C6H4O4N2 [P-1]; r2SCAN+rVV10; magnetic moment: 0.0 μB/atom
ZnAu2O4 [I41/amd]; r2SCAN+U+rVV10; magnetic moment: 0.0 μB/atom
NaTa3O8 [No. 11]; r²SCAN; formation energy: -2.9 eV/atom
(010) Li7TaO6 surface [No. 1]; r²SCAN; surface energy: 1.0 J/m2
(100) Sr3Ga2O6 surface [No. 1]; r2SCAN+rVV10; surface energy: 1.2 J/m2
Mg16TiSn7Ge8P32 [No. 82]; r2SCANh; magnetic moment: 0.0 μB/atom
Bi4Ge3O12 [I-43d]; an optimally tuned hybrid (PBE-based, with a spin-orbit correction); calculated excess of the least direct gap over the band gap, by the optimally tuned hybrid: 0.05 eV
wurtzite beryllia, interstitial cobalt (Co_{i}); the study of a defect (r2SCAN, against HSE06's band edges); defect's formation energy in mid-gap, under the growth that favours it: 8.76 eV; interstitial's formation energy in mid-gap, from its element: 8.76 eV
beta-Sn [I41/amd], (101) surface; r²SCAN; work function: 4.2 eV [observed: Sn (β (white), I41/amd): work function = 4.42 eV (photoelectric)]
MgMoN2 [P63/mmc]; HSE06; magnetic moment: 0.0 μB/atom
MnFePd6 [No. 123]; r²SCAN; largest atomic moment: 4.15 μB; magnetisation: 0.93 T; size of the spin polarisation at Fermi level: 45 %; lead of parallel spins over the best other order: 66 meV per magnetic atom
BaLaGaO4 [P212121]; r²SCAN; density: 6.34 g/cm³; energy above competing phases: -27 meV/atom; cohesive energy: 5.85 eV/atom
Ti3GaN [No. 221]; r²SCAN; formation energy: -1.1 eV/atom
VWSe4 [No. 59]; r2SCAN+rVV10; calculated least direct gap: 0.34 eV
Sc3IrCu2 [No. 164]; r²SCAN (remark: 54% if the elements aren't told apart); share of the equilibrium shape on its main form of face: 27 %
η-carbide W3Mn3C; r²SCAN; volume: 13 Å³/atom
AgZnInTe3 [No. 20], carriers: holes; HSE06 with spin-orbit coupling where it matters, averaged at 300 K, over all directions; mean hole mass in HSE06: 0.46 mₑ
YAlTeO6 [P312]; r²SCAN; shear modulus: 86 GPa; Young's modulus: 219 GPa
Cu3Au4In [No. 139]; r²SCAN; volume: 16 Å³/atom
Y6Ni2Pt [No. 71]; r²SCAN; volume: 24 Å³/atom
In5As3S3 [No. 25]; r²SCAN; shear modulus: 16 GPa; Young's modulus: 41 GPa
bismuth tetroxide [No. 15]; r²SCAN; volume: 14 Å³/atom [observed: volume = 13.98 Å³/atom (diffraction)]
(110) MgMo2O4 surface [No. 227], on: anion; r2SCAN+U; adsorption energy of H on an anion: -0.44 eV
Cu2AlBSe4 [I-4], (101) surface; r2SCAN+rVV10; semilocal electron affinity: 3.37 eV; semilocal ionisation energy: 5.24 eV